At the AM05 level, Hf₂Rh [No. 140] ((100) in-plane biaxial strain of +2%) shows a theoretical bandgap energy of 0.00 eV. As measured, unstrained Hf2Rh (Ti2Ni type, Fd-3m) has a band gap of 0 eV (a metal, no gap).

According to DFT-PBE, Bi₃Sb₅ [No. 160] has a lattice parameter along the a axis of 8.927 Å, a length of lattice vector c of 11.79 Å, a mass density of 7.568 g cm⁻³ and an average nearest-neighbour interatomic distance of 2.984 Å.

At the DFT-PBEsol level, ZrWNbC₃ [No. 156] shows a ΔHf of -0.51 eV/atom.

According to DFT-PBEsol, murashkoite (iron monophosphide) (+2.25% [010]/[001] shear strain) has a magnetic moment per atom of 0.00 μB/atom.

According to AM05, zinc-blende cadmium telluride [No. 216] (+3.6% uniaxial strain parallel to [001]) has a strain energy per atom of 3.507 meV atom⁻¹ and a σ_uniaxial (tensile > 0) of 0.984 GPa.

At the PW91 level, InGaO₃ [No. 148] ((0001) in-plane biaxial strain of +1.6%) shows a directional harmonic mean hole mass ⟨1/mh*⟩⁻¹ of 2.007 m₀, a strain energy per atom of 6.605 meV atom⁻¹ and a mean in-plane stress σ∥ (positive = tensile) of 5.628 GPa.

At the DFT-PBE level, CrMoN₂ [No. 164] shows a DOS near EF (about ±0.2 eV) of 0.655 states/eV per atom and a Fermi velocity averaged over the Fermi surface of 4.519 10⁵ m/s.

According to DFT-PBE, lutetium tantalate [No. 119] (remark: doubtful) has a polycrystalline shear modulus in the Voigt-Reuss-Hill approximation of 28.41 GPa, a modulus of elasticity (Hill average) of 80.68 GPa and a polycrystalline Poisson's ratio ν (Hill average) of 0.420.

According to SevenNet-l3i5 (machine-learned potential), Au₈S [No. 216] (at a pressure of 2 GPa) has a volume per atom of 20.0 Å³/atom.

At the MACE-MPA-0 (machine-learned potential) level, WFeCo₂P₂ [No. 26] (remark: without LO-TO splitting) shows a maximum zone-center phonon frequency (no LO-TO splitting) of 421 1/cm.

According to DFT-PBEsol, fluorite-type silica [No. 225] has a volume per atom of 7.8 Å³/atom. In the lab, SiO2 (P3221) shows a volume of 12.55 Å³/atom (diffraction).

According to SevenNet-0 (machine-learned potential), Pt2GeSi [Pmc21] (-1% biaxial strain in the (001) plane) has a strain energy per atom of 0.994 meV atom⁻¹ and a mean in-plane stress σ∥ (positive = tensile) of -0.968 GPa.